Calculated properties

Sr2ZrFeO6 (space group No. 225) (-0.8% uniaxial strain parallel to [110]) was studied in DFT (PBE), where its total magnetic moment per atom equals 0.2 μB per atom.
A sheet of ZrNCl (-1.2% biaxial strain in its plane) was studied in revPBE, where its ionization energy equals 6.3 eV.
Within DFT (PBEsol), Ba3O2Te (space group I4/mmm) (remark: without LO-TO splitting) is found to have a highest phonon wavenumber at q = 0 (without LO–TO splitting) of 331 cm-1.
Within revPBE, NbW3O8 (space group No. 10) (remark: doubtful: it includes the strain energy of another functional's geometry) is found to have a ΔHf of -1.8 eV/atom.
Within DFT (PBEsol), Co3Ge2Se2 (space group R-3m) (+2.4% uniaxial strain along [0001]) is found to have an average transverse strain of -0.629 %.
Within PBE+D3(BJ), NbW2MoS8 (space group No. 156) (ε_biax = -3% in the (0001) plane) is found to have a strain perpendicular to the (0001) plane of 0.962 %.
greenockite (cadmium sulfide) was studied in DFT (PBEsol), where its G_VRH equals 15.71 GPa, its polycrystalline Young's modulus (Hill) equals 43.31 GPa, its elastic modulus C11 equals 82.23 GPa, its elastic modulus C12 equals 51.70 GPa and its elastic modulus C13 equals 44.73 GPa. Experimentally, it has a shear modulus of 15 GPa (hexagonal, 293 K, polycrystal average from single-crystal data), a Young's modulus of 42 GPa (hexagonal, 293 K, polycrystal average from single-crystal data), a C11 of 85.6 GPa, a C12 of 52.12 GPa (hexagonal, single crystal) and a C13 of 51 GPa.
Within DFT (PBE), Zn2SnSiO6 (space group No. 146) is found to have an elastic modulus C13 of 42.07 GPa, an elastic modulus C33 of 176.1 GPa, an elastic modulus C44 of 10.54 GPa and a Poisson's ratio (Hill) of 0.373.
Within SevenNet-0 (machine-learned potential), LaRuSi (space group P4/nmm) (remark: without LO-TO splitting) is found to have a highest phonon wavenumber at q = 0 (without LO–TO splitting) of 301 cm-1.
Within DFT (PBEsol), MgCd4Se2Te3 (space group No. 119) (+1.5% uniaxial strain parallel to [110]) is found to have a unit cell dimension a of 4.508 Å, a cell parameter along the c axis of 30.80 Å, a mass per unit volume of 5.385 g/cm3, an average nearest-neighbor distance of 2.712 Å, a minimum first-shell distance around Mg of 2.596 Å and a maximum first-shell bond length around magnesium of 2.596 Å.
Within PET-OMat-S (machine-learned potential), ZnPtP2 (space group No. 160) is found to have a lowest zone-center optical phonon frequency (negative if imaginary) of 45.13 cm-1.
La3ScN (space group No. 221) was studied in MACE-MPA-0 (machine-learned potential), where its ΔHf equals -0.5 eV/atom.
ThCN (space group No. 12) (ε_biax = -2% in the (100) plane) was studied in DFT (PBEsol) (remark: without LO-TO splitting), where its highest phonon wavenumber at q = 0 (without LO–TO splitting) equals 1839 cm-1.
Na2CuClBr2 (space group No. 156) (with the lattice vectors of Ag2CuClBr2) was studied in DFT (PBE), where its hole effective mass (harmonic mean over directions) equals 2.411 mₑ.
MoWN2 (space group No. 25) was studied in DFT (PBE), where its density of states within about 0.2 eV of the Fermi energy equals 0.516 states/eV per atom and its ⟨vF⟩ equals 5.518 10⁵ m/s.
Ge2N2O (space group Cmc21) (-2.4% biaxial strain in the (100) plane) was studied in DFT (PBEsol), where its maximum first-shell bond length around oxygen equals 1.781 Å and its strain perpendicular to the (100) plane equals 0.979 %.